Measurements on unstrained TiO2 (I41/amd) find a volume of 11.35 Å³/atom (298 K, diffraction). When anatase TiO$_{2}$ in No. 141 (under biaxial strain of -0.8% in the (100) plane) is calculated with Buckingham (force field), the mean atomic volume is 11.2 Å³ per atom.

We ran CHGNet 0.3.0 (machine-learned potential) on TiTa2NbO8 in Immm and found that its mean atomic volume is 11.8 Å³ per atom.

Experiment gives unstrained Bi2O3 (Pccn) a volume of 17.62 Å³/atom (293 K, diffraction). We ran PBE+D3 on epsilon-Bi$_{2}$O$_{3}$ (under biaxial strain of +1% in the (100) plane) and found that its mean atomic volume is 18.8 Å³ per atom.

When Ti$_{4}$C$_{3}$ in No. 160 is calculated with MACE-MPA-0 (machine-learned potential), the mean atomic volume is 11.7 Å³ per atom.

When TaNb$_{4}$CrN$_{6}$ in No. 156 (+1.6% uniaxial deformation along [11-20]) is calculated with PET-MAD-S 1.6 (machine-learned potential), the mean atomic volume is 10.6 Å³ per atom.

We ran PBEsol on ordered ZnSn$_{0.5}$Ge$_{0.5}$N$_{2}$ in No. 7 (+2% uniaxial deformation along [100]) and found that its mean atomic volume is 12.5 Å³ per atom.

We ran AM05 on YTi$_{2}$Sn$_{2}$Sb in No. 99 (at 2 gigapascals) and found that its mean atomic volume is 23.4 Å³ per atom.

Experimentally, Cu2ZnSnS4 (I-4) has a volume of 20.02 Å³/atom (293 K, diffraction). When Cu$_{2}$ZnSnS$_{4}$ in No. 82 is calculated with PET-OMat-S (machine-learned potential), the mean atomic volume is 20.3 Å³ per atom.

When Cd3HgS4 in P3m1 (-2% uniaxial strain along [11-20]) is calculated with MACE-MPA-0+D3(BJ) (machine-learned potential), the mean atomic volume is 25.4 Å³ per atom.

When Hf$_{2}$ZrTi$_{3}$N$_{6}$ in No. 8 (under biaxial strain of +2% in the (001) plane) is calculated with PBEsol, the mean atomic volume is 10.8 Å³ per atom.

We ran PET-OMat-S (machine-learned potential) on ordered Hf$_{0.25}$Zr$_{0.25}$Ti$_{0.5}$O$_{2}$ in No. 3 (+0.5% uniaxial deformation along [010]) and found that its mean atomic volume is 11.6 Å³ per atom.

We ran PBE on Co$_{4}$HfNbSi$_{4}$ in No. 65 (under biaxial strain of +0.8% in the (010) plane) and found that its mean atomic volume is 13.3 Å³ per atom.

When CoZnCr$_{4}$O$_{8}$ in No. 216 is calculated with PBE+U, the mean atomic volume is 10.9 Å³ per atom.

We ran PBE+D4 on ordered In$_{0.25}$Ga$_{0.75}$N in No. 156 (-3% uniaxial deformation along [0001]) and found that its mean atomic volume is 12.2 Å³ per atom.

We ran PW91 on NbCu in No. 194 and found that its mean atomic volume is 16.7 Å³ per atom.

When WHf2SiO8 in Imm2 is calculated with PET-OMat-S (machine-learned potential), the mean atomic volume is 11.4 Å³ per atom.

When Al$_{2}$NP in No. 156 (under biaxial strain of -1.2% in the (0001) plane) is calculated with RPBE, the mean atomic volume is 15.3 Å³ per atom.

In the lab, MgTi2O5 (Cmcm) shows a volume of 11.37 Å³/atom (diffraction). We ran BLYP on MgTi$_{2}$O$_{5}$ in No. 59 and found that its mean atomic volume is 13.0 Å³ per atom.

We ran SevenNet-0 (machine-learned potential) on PtNi$_{3}$Al$_{4}$ in No. 123 and found that its mean atomic volume is 12.7 Å³ per atom.

In the lab, ZnPd (P4/mmm) shows a volume of 14.06 Å³/atom (diffraction). We ran LDA on beta-ZnPd in No. 123 and found that its mean atomic volume is 13.4 Å³ per atom.

When ordered Ba$_{0.5}$Sr$_{0.5}$HfO$_{3}$ in No. 25 is calculated with MACE-MPA-0 (machine-learned potential), the mean atomic volume is 14.5 Å³ per atom.

When ordered Mg$_{0.5}$Hg$_{0.5}$Se in No. 115 is calculated with PBEsol, the mean atomic volume is 27.4 Å³ per atom.

When Pb$_{3}$ZrTi$_{2}$O$_{9}$ in No. 35 is calculated with PBE, the mean atomic volume is 14.3 Å³ per atom.

We ran PET-OMAD-S (machine-learned potential) on GaB2N2Sb in P3m1 and found that its mean atomic volume is 11.7 Å³ per atom.

We ran rev-vdW-DF2 on ordered ZrS$_{0.25}$Se$_{1.5}$Te$_{0.25}$ in No. 156 and found that its mean atomic volume is 25.8 Å³ per atom.

In experiments on InN (P63mc), the volume is 15.39 Å³/atom (diffraction). When InN is calculated with LDA, the mean atomic volume is 14.9 Å³ per atom.

We ran GFN1-xTB (tight binding) on ordered Ge$_{0.1}$Si$_{0.9}$ in No. 8 (at 6 gigapascals) and found that its mean atomic volume is 20.9 Å³ per atom.

We ran MACE-MPA-0 (machine-learned potential) on Mg3GeZn2O6 in P1 and found that its mean atomic volume is 12.7 Å³ per atom.

When B$_{6}$N$_{3}$AsP$_{2}$ in No. 8 (under biaxial strain of +1% in the (001) plane) is calculated with PBEsol, the mean atomic volume is 9.0 Å³ per atom.

We ran PBE on ordered Ba$_{0.5}$Sr$_{0.5}$TiO$_{3}$ in No. 99 (under biaxial strain of -0.8% in the (001) plane) and found that its mean atomic volume is 12.8 Å³ per atom.

When ordered MoReS$_{2.5}$Se$_{1.5}$ in No. 8 (under biaxial strain of +3.6% in the (100) plane) is calculated with PBE+D3(BJ), the mean atomic volume is 18.8 Å³ per atom.

When Al3Pt2 in P-3m1 is calculated with MACE-MPA-0 (machine-learned potential), the mean atomic volume is 16.2 Å³ per atom.